Calculated properties

CuAu-ordered silver indium sulfide by SevenNet-l3i5 (machine-learned potential) => mean atomic volume 25.3 Å^3/atom [observed: AgInS2 (R-3m): volume 19.76 Å³/atom (diffraction)]